Simulation summary

Calculations on CdBe3STe3 [R3m] with PBEsol yield a static dielectric constant of 10.
With PBEsol, we obtain for NiRhAl2 [Fm-3m] a bulk modulus of 189 GPa.
Calculations on BaAu2SiTe3Se [P1] with r2SCAN yield a density of 6.557 g/cm³, a mean distance to the nearest neighbour of 2.599 Å, a lattice constant a of 6.989 Å, a lattice constant b of 6.994 Å, a lattice constant c of 6.997 Å and a mean distance from the Te site to its 2 nearest neighbours of 2.574 Å.
Calculations on ordered GaAs0.8P0.2 [Imm2] with PET-OMat-S (machine-learned potential) yield an elastic Debye temperature of 331.7 K.
Calculations on PdCd2 [P-3m1] with HSE06 (remark: without LO-TO splitting) yield a highest zone-center phonon frequency of 170 cm-1.
Calculations on Na2O [Pnma] with PBEsol yield a formation energy of -1.2 eV/atom. Experimentally, Na2O (Fm-3m) has a formation enthalpy of -415.9 kJ/mol, or -1.437 eV/atom (298 K).
Calculations on RuPdNi2 [P4/mmm] (on the lattice of MnPdNi2) with HISS yield a net magnetic moment of 1.3 μB/atom.
With HSE06, we obtain for CdPb4SSe4 [I-4m2] (remark: doubtful) a hole mass (harmonic mean over directions) of 0.666 m_e.
With LDA, we obtain for RuCo2NiSi8 [P4/mmm] ((001) biaxial strain, ε = +2%) a density of states within about 0.4 eV of the Fermi level of 0.387 states/eV per atom.
With r2SCAN, we obtain for Pd2AuZn6 [P-62m] a resistivity from phonons at 300 K (in the basal plane) of 9.337 μΩ cm, a resistivity from phonons at 300 K (along c) of 18.31 μΩ cm, an electron-phonon coupling constant λ of 0.447 and an electrons' mean free path at 300 K of 10.46 nm.
Calculations on MgPbZnSnTe4 [P2/m] with PET-MAD-S 1.6 (machine-learned potential) yield a formation energy of -0.5 eV/atom.
Calculations on wurtzite BP ((11-20) biaxial strain, ε = +0.75%) with WC yield a volume of 12 Å³/atom. When unstrained BP (F-43m) is measured, the volume is 11.77 Å³/atom (diffraction).
Calculations on TiAu2 [I4/mmm] with r2SCAN yield a lattice constant a of 3.434 Å, a lattice constant c of 8.582 Å, a density of 14.50 g/cm³, a mean distance to the nearest neighbour of 2.808 Å and a mean distance from Ti to its 10 nearest neighbours of 2.823 Å. Measurements on it find a = 3.419 Å.
Calculations on sinoite (Si2N2O) ((100) biaxial strain, ε = -1.6%) with GW (G₀W₀@PBEsol) yield a calculated band gap of 7.3 eV.
Calculations on Ta4InGeN2 [P-6m2] with PET-OMat-S (machine-learned potential) yield a shear modulus (Hill average) of 72.51 GPa, a Young's modulus (Hill average) of 188.8 GPa, an elastic constant C11 of 216.0 GPa, an elastic constant C12 of 85.89 GPa, an elastic constant C13 of 151.9 GPa and an elastic constant C33 of 291.9 GPa.
With PBEsol, we obtain for ordered BaIn0.5Al1.5 [Cm] (remark: doubtful) a phonon-limited resistivity at 300 K of 36 μΩ cm.
Calculations on AlPdGa [P-6m2] with HSE06 (remark: without LO-TO splitting) yield a highest zone-center phonon frequency of 225 cm-1.
With HSE12s, we obtain for Cs2RbInF4 [P2/m] (remark: without LO-TO splitting) a highest zone-center phonon frequency of 227 cm-1.
Calculations on Sc2ZrNbGe2 [P-4m2] with PBEsol yield a lowest optical phonon at the zone centre (negative if imaginary) of 116.8 cm⁻¹.
Calculations on Ta2NbRu [P4/mmm] (-2.25% biaxial strain in the (100) plane) with r2SCAN (remark: without LO-TO splitting) yield a highest zone-center phonon frequency of 268 cm-1.
Calculations on SnGe5C2 [R3m] with PET-MAD-S 1.6 (machine-learned potential) (remark: without LO-TO splitting) yield a highest zone-center phonon frequency of 883 cm-1.
Calculations on FeGa2O4 [P-3m1] with r2SCAN+rVV10 yield a bulk modulus of 116 GPa.
Calculations on IrRhZn4Si2 [P-6m2] with PBEsol yield a lowest optical phonon at the zone centre (negative if imaginary) of 75.97 cm⁻¹, a resistivity from phonons at 300 K (in the basal plane) of 9.572 μΩ cm, a resistivity from phonons at 300 K (along c) of 63.24 μΩ cm, an electron-phonon coupling constant λ of 0.344 and an electrons' mean free path at 300 K of 12.83 nm.
Calculations on Ag2AsS3 [Imm2] ((100) biaxial strain, ε = -1.5%) with LDA (remark: doubtful: the average over energy may be far from the value at the Fermi level itself, and can even change the other way) yield a density of states within about 0.2 eV of the Fermi level of 0.466 states/eV per atom.